Simulation summary

formula	space group	case	measured	functional	remark	result
CoCuAuAgSn4	Cm	-	-	GGA-PBEsol	-	average Cu-site bond length (8 nearest neighbors) 2.676 Å
Ag1 Pd2 Zn1	No. 225	-	-	HSE06	-	theoretical band gap 0.00 eV
C₃₄H₁₆	No. 14	ε_biax = -1.5% in the (001) plane	-	HSE06+D3	-	unit-cell edge length a 11.34 Å; unit-cell edge length b 5.096 Å; c 15.96 Å; crystallographic density Dx 1.529 g/cm^3; mean nearest-neighbour (NN) spacing 1.197 Å; minimum first-shell distance around C 1.080 Å
Cl2 O2 Sn2 Zn1	No. 12	-	-	HSE06	-	theoretical band gap 3.00 eV
Al2 As3 B4 P1 Sb2	No. 8	ε_[010] = -3%, uniaxial	-	r²SCAN	-	harmonic mean of the directional hole effective masses 0.263 m₀; strain energy 9.999 meV atom⁻¹; uniaxial stress σ (positive in tension) -6.112 GPa
β-Fe2PO5	I41/amd	-	Fe2PO5 (Pnma): ordered moment 4.22 μB (for Fe, the larger of two iron sites, at 12.1 K)	r²SCAN	not the ground state	average DOS within approximately ±0.4 eV of the Fermi level 0.143 states/eV per atom; spin polarisation near the Fermi level -99.85 %; largest local spin magnetic moment μ_spin 3.970 μB
F5 Fr2 Pd1	No. 123	-	-	PET-MAD-S 1.6 (machine-learned potential)	-	bulk modulus 31 GPa
CSe2	Cmce	at 3 GPa	-	r²SCAN	-	theoretical direct band gap 1.679 eV
C2 Ge5 Si6 Sn1	No. 160	pressurized to 3 GPa	-	r²SCAN	-	volume per atom 18.4 Å3/atom
Ru2Mn	P-3m1	on the lattice of Fe2Mn	-	HISS	-	theoretical band gap 0.00 eV
Ir3Co2	Cmmm	-	-	r²SCAN	-	magnetic moment 0.92 Bohr magnetons per atom
In1 Mo3 O9	No. 183	-	-	optB88-vdW	-	average DOS within approximately ±0.4 eV of the Fermi level 0.310 states/eV per atom; spin polarisation near the Fermi level 16.04 %; largest local spin magnetic moment μ_spin 0.200 μB
HfTa3Mo4	P4/mmm	-	-	PET-OMat-S (machine-learned potential)	-	bulk modulus 203 GPa
C5 Fe1 O5	No. 15	ε_biax = -1.2% in the (100) plane	unstrained C5 Fe1 O5 (C2/c): volume 16.01 Å³/atom (diffraction)	r2SCAN+rVV10	-	volume per atom 14.5 Å3/atom
Na2 Sb1 Te4 Y1	No. 10	-	-	MACE-MPA-0 (machine-learned potential)	-	polycrystalline shear modulus in the Voigt-Reuss-Hill approximation 15.33 GPa; VRH Young's modulus 37.98 GPa; Hill-averaged Poisson ratio 0.239; vL (polycrystal) 3.013 km s⁻¹; isotropic aggregate VS 1.764 km s⁻¹; Debye temperature ΘD from the average sound velocity 182.8 K
Ge1 S4 Si1	No. 82	-	-	HSE12s	-	theoretical direct band gap 3.968 eV